Simulation summary

HSE06 gives a neutral S vacancy (site 2 of 2) in K2Mn3S4 (P2/c) (36-atom cell, from the pure elements) (remark: not the ground state; doubtful: it includes the strain energy of another functional's geometry) a formation energy E_f of 3.68 eV. PBEsol+DMFT predicts that a (010)-oriented orthorhombic Co2Cr surface (Cmcm) (film 12.8 angstroms in thickness) has a maximum PM-phase persistent d-shell moment of 0.551 μB, a largest instantaneous d-shell moment m_inst of 2.188 μB and a quasiparticle mass enhancement 1/Z of 1.667. SevenNet-0 (machine-learned potential) gives neutral P on the Sb site (site 2 of 2) in rhombohedral Al7As3P2Sb2 (R3m) (56-atom cell, chemical potentials of the pure elements) a formation energy E_f of -1.12 eV. r2SCAN gives a substitutional In impurity at the Si site in wurtz-stannite Cu2MgSe4Si (1-in-4 replacement) a unit cell dimension a of 7.967 angstrom, a cell length b of 6.867 angstrom, a length of lattice vector c of 6.575 angstrom, a mean dopant–neighbour distance over the 4 closest atoms of 2.570 angstrom and a volumetric strain based on volume per atom of 2.374 %. r2SCAN+rVV10 predicts that tetragonal OSZn2 (I-42d) has an electron effective mass m* of 0.18 m_e. optB88-vdW predicts that the neutral O vacancy (site 2 of 3) in orthorhombic ordered Ge0.2Si0.8O2 (F222) (30-atom cell, chemical potentials of the pure elements) (remark: doubtful: it includes the strain energy of another functional's geometry) has a formation energy E_f of 5.36 eV. PBEsol predicts that the (010) surface of InAl4P2As3 (Cm) (6.0 Å film) has an ionization potential (IP) of 5.45 eV. HSE06 predicts that a (100)-oriented tetragonal ordered InP0.4As0.6 surface (I-4m2) (film 8.5 angstroms in thickness) has a theoretical energy gap of 1.58 eV. In experiments on InP0.4As0.6 (alloy, F-43m), the band gap is 0.79 eV (film, 77 K, photoluminescence). r2SCAN gives monoclinic HfO8Sn3 (P2) a volume of 12.0 Å³ per atom. vdW-DF-cx gives a (100)-oriented tetragonal CoPt2 surface (I4/mmm) (film 6.7 angstroms in thickness) (remark: doubtful: it includes the strain energy of another functional's geometry) a surface energy σ of 2.83 J m-2. PBEsol+D3(BJ)+SOC gives a substitutional Br impurity at the I site in a sheet of INTh (doped with 25% bromine) an ionization potential (IP) of 5.69 eV. PBEsol gives As substituting for Si in FeSi2 (P4/mmm) (1 in 16) a D(E) averaged from about 0.4 eV below to about 0.4 eV above E_F of 0.475 states/eV per atom, a near-E_F spin polarization of 8.69 % and a maximum site-projected spin moment of 0.099 μB. HSE06 predicts that neutral Ag on the Au site in monoclinic AgAuS4 (P2/c) (24-atom supercell) has a theoretical highest occupied to lowest unoccupied eigenvalue gap of 0.473 eV. PBEsol predicts that a substitutional Ge impurity at the Si site (next to 6 Fe, 1 Ir and 6 Si) in rhombohedral Fe3IrSi4 (R3) (1-in-16 replacement) has a D(E) averaged from about 0.4 eV below to about 0.4 eV above E_F of 0.736 states/eV per atom, a near-E_F spin polarization of 4.53 %, a net spin magnetic moment per cell of 4.59 μB and a maximum site-projected spin moment of 0.486 μB. r2SCAN gives tetragonal In3Mg12Pd (P4/mmm) a formation energy from the elements of -0.17 eV per atom. r2SCAN gives tetragonal FeGe2 (I4/mcm) a D(E) averaged from about 0.4 eV below to about 0.4 eV above E_F of 0.404 states/eV per atom, a near-E_F spin polarization of -5.13 % and a maximum site-projected spin moment of 1.993 μB. In experiments on it, the ordered moment is 1 μB (for Fe, 4.2 K, approximate). r2SCAN+D3(BJ) gives a 2D sheet of monoclinic HgSe2Te (C2/m) (5 layers thick) a conduction band minimum below the vacuum level of 4.47 eV. r2SCAN+D3(BJ) predicts that a 2D sheet of rhombohedral Se8TaZr3 (R-3m) (2 layers thick) has a WF of 5.09 eV. PBEsol+DMFT gives half-Heusler CoGeV a maximum PM-phase persistent d-shell moment of 0.022 μB and a largest instantaneous d-shell moment m_inst of 1.847 μB. BEEF-vdW predicts that monoclinic Ag2GeS3 (Cm) has a D(E) averaged from about 0.4 eV below to about 0.4 eV above E_F of 0.100 states/eV per atom. r2SCAN gives rhombohedral AlCr2S6Sc (R3) a maximum site-projected spin moment of 2.907 μB. HSE06 predicts that a substitutional Cl impurity at the Se site (site 1 of 2) in monoclinic BaLi2SSe3Si (Cm) (1-in-12 replacement) has a ΔE_sub of 0.74 eV. r2SCAN predicts that the neutral Se vacancy (next to 3 Cd and 1 Pb) in orthorhombic Cd3PbSe3Te (Pmm2) (32-atom cell, chemical potentials of the pure elements) has a formation energy E_f of 2.63 eV. HSE06 gives a (010)-oriented monoclinic AsBa2OPZn2 surface (Cm) (film 4.0 angstroms in thickness) an ionization potential (IP) of 3.58 eV.